{"formula": "La₂YAl₃O₉", "sg": "P3̄m1, trigonal", "case": "ε_[112̄0] = +0.8%, uniaxial", "xc": "DFT (r2SCAN)", "calculated smallest direct gap [eV]": 3.958}
{"formula": "MgS", "sg": "P6₃mc, hexagonal", "xc": "DFT (r2SCAN)", "electron effective mass [electron masses]": 0.28}
{"formula": "Ca₄Ni₆SO₁₆", "sg": "Fmm2, orthorhombic", "xc": "PBE+U", "formation energy [eV per atom]": -1.75}
{"formula": "B1 KF", "case": "pressurized to 5 GPa", "expt.": "KF (Fm-3m) at ambient pressure: band gap 10.8 eV", "xc": "rSCAN", "calculated smallest direct gap [eV]": 7.443}
{"formula": "TiN", "sg": "Fm3̄m, cubic", "case": "at the lattice parameters of HfN", "xc": "DFT (r2SCAN)", "density of states within about 0.2 eV of the Fermi level [states/eV per atom]": 0.544, "mean Fermi velocity [10⁵ m/s]": 5.874}
{"formula": "GeSi2", "sg": "Cm", "case": "-0.8% uniaxial strain along [010]", "xc": "DFT (PBE)", "hole mass (harmonic mean over directions) [m_e]": 0.249, "energy relative to the unstrained cell [meV/atom]": 0.659, "uniaxial stress, positive in tension [GPa]": -1.098}
{"formula": "La5Sn3", "sg": "P63/mcm", "case": "+2% biaxial strain in the (10-10) plane", "xc": "MACE-MPA-0 (machine-learned potential)", "energy relative to the unstrained cell [meV/atom]": 4.816, "mean in-plane stress, positive in tension [GPa]": 1.239}
{"formula": "Ga₆N₅P", "sg": "Cm, monoclinic", "case": "+1.5% (001) biaxial strain", "xc": "MACE-MPA-0 (machine-learned potential)", "energy relative to the unstrained cell [meV/atom]": 3.789, "mean in-plane stress, positive in tension [GPa]": 3.041}
{"formula": "ordered Sr₁.₅Ca₀.₅NiO₃", "sg": "Cm, monoclinic", "xc": "PBE+U", "volume [Å³ per atom]": 14.4}
{"formula": "Ni₇Au", "sg": "P4/mmm, tetragonal", "case": "-3% (001) biaxial strain", "xc": "EAM (force field)", "energy relative to the unstrained cell [meV/atom]": 13.76, "mean in-plane stress, positive in tension [GPa]": -6.753}
{"formula": "Pb5SnSe6", "sg": "P2/m", "case": "-0.8% biaxial strain in the (010) plane", "xc": "hybrid DFT (HSE06)", "calculated smallest direct gap [eV]": 0.423}
{"formula": "CoP₂O₆", "sg": "P4₂/mnm, tetragonal", "xc": "PBE+U", "remark": "doubtful", "hole mass (harmonic mean over directions) [m_e]": 1.211}
{"formula": "SiS2-type BeI₂", "xc": "HSE06@PBE", "calculated smallest direct gap [eV]": 4.838}
{"formula": "HfGeSn₂O₈", "sg": "Pmm2, orthorhombic", "xc": "DFT (PBE)", "remark": "doubtful: it includes the strain energy of another functional's geometry", "formation energy [eV per atom]": -1.79}
{"formula": "HfC", "sg": "P6₃/mmc, hexagonal", "case": "initialized in the wurtzite phase", "expt.": "HfC (rock salt, Fm-3m): density 12.67 g/cm³ (theoretical density)", "xc": "DFT (PBEsol)", "density [g/cm³]": 10.93, "mean distance to the nearest neighbour [Å]": 2.202, "lattice constant a [Å]": 3.814, "lattice constant c [Å]": 4.596, "shortest distance from Hf to another atom [Å]": 2.202}
{"formula": "InAlNBr", "sg": "R3m", "xc": "r2SCAN+rVV10", "remark": "doubtful: it includes the strain energy of another functional's geometry", "formation energy [eV per atom]": -0.22}
{"formula": "MnGa₂GeO₆", "sg": "P6̄m2, hexagonal", "xc": "DFT (PBEsol)", "volume [Å³ per atom]": 10.8}
{"formula": "Al₈BSi₅", "sg": "R3̄m, rhombohedral", "xc": "PET-OMat-S (machine-learned potential)", "bulk modulus [GPa]": 67}
{"formula": "In₃PAsSb", "sg": "Imm2, orthorhombic", "xc": "DFT (r2SCAN)", "remark": "without LO-TO splitting", "highest zone-center phonon [cm⁻¹]": 289}
{"formula": "ordered NbWSe₂.₅Te₁.₅", "sg": "Pm, monoclinic", "xc": "r2SCAN+D3(BJ)", "formation energy [eV per atom]": -0.59}
{"formula": "ordered Mg₀.₅Zn₀.₅SiN₂", "sg": "Pc, monoclinic", "case": "shear strain of +3.6% between the [010] and [001] directions", "xc": "DFT (PBE)", "energy relative to the unstrained cell [meV/atom]": 4.810, "shear stress [GPa]": 3.998}
{"formula": "HfZrSnS6", "sg": "P3m1", "case": "+2% biaxial strain in the (0001) plane", "xc": "PBE+D3(BJ)", "energy relative to the unstrained cell [meV/atom]": 8.009, "mean in-plane stress, positive in tension [GPa]": 2.999}
{"formula": "half-Heusler NiCrSb", "xc": "DFT (PBEsol)", "density of states within about 0.2 eV of the Fermi level [states/eV per atom]": 0.645, "mean Fermi velocity [10⁵ m/s]": 3.384, "spin polarisation near the Fermi level [%]": 93.49, "largest spin moment on one atom [μB]": 2.733}
{"formula": "ordered Hf₀.₂₅Zr₀.₇₅Si", "sg": "Pmm2, orthorhombic", "case": "at the lattice parameters of HfTi₃Si₄", "xc": "DFT (LDA)", "density of states within about 0.2 eV of the Fermi level [states/eV per atom]": 0.397}
{"formula": "Ga7P4As3", "sg": "R3m", "xc": "DFT (PBE)", "calculated band gap [eV]": 0.81}
{"formula": "ScNbO₄", "sg": "P4̄m2, tetragonal", "expt.": "ScNbO4 (monoclinic wolframite-type, P2/c): band gap 4.8 eV (powder, UV-vis diffuse reflectance)", "xc": "GW (G₀W₀@PBE)", "calculated band gap [eV]": 2.93}
{"formula": "Li2TaNbO6", "sg": "R3", "xc": "DFT (PBEsol)", "remark": "doubtful", "electron effective mass [electron masses]": 1.20}
{"formula": "Cu2FeSnSe4", "sg": "Fmm2", "case": "-2.4% biaxial strain in the (100) plane, other dimensions held", "xc": "DFT (PBE)", "mean distance to the nearest neighbour [Å]": 2.410, "shortest distance from Se to its first shell of neighbours [Å]": 2.374, "longest distance from Se to its first shell of neighbours [Å]": 2.639}
{"formula": "GeSi₂N₄", "sg": "P2₁/m, monoclinic", "case": "ε_[001] = +2.4%, uniaxial", "xc": "DFT (PBE)", "lattice constant a [Å]": 7.775, "lattice constant b [Å]": 2.975, "lattice constant c [Å]": 8.007, "density [g/cm³]": 3.848, "mean distance to the nearest neighbour [Å]": 1.764, "shortest distance from Si to its first shell of neighbours [Å]": 1.743}
{"formula": "HgBe4SSe4", "sg": "Imm2", "xc": "PBE+SOC", "calculated smallest direct gap [eV]": 1.682}
{"formula": "HfZrN2", "sg": "P4/mmm", "xc": "PET-MAD-S 1.6 (machine-learned potential)", "elastic constant C44 [GPa]": 91.57, "Poisson's ratio (Hill average)": 0.253, "longitudinal speed of sound in a polycrystal [km/s]": 6.131, "transverse speed of sound in a polycrystal [km/s]": 3.527, "elastic Debye temperature [K]": 510.9}
{"formula": "SrCaVO₄", "sg": "I4mm, tetragonal", "case": "shear strain of +6.75% between the [001] and [110] directions", "xc": "DFT (PBE)", "density of states within about 0.2 eV of the Fermi level [states/eV per atom]": 0.318, "spin polarisation near the Fermi level [%]": 82.83, "largest spin moment on one atom [μB]": 0.619, "energy relative to the unstrained cell [meV/atom]": 12.69, "shear stress [GPa]": 4.787}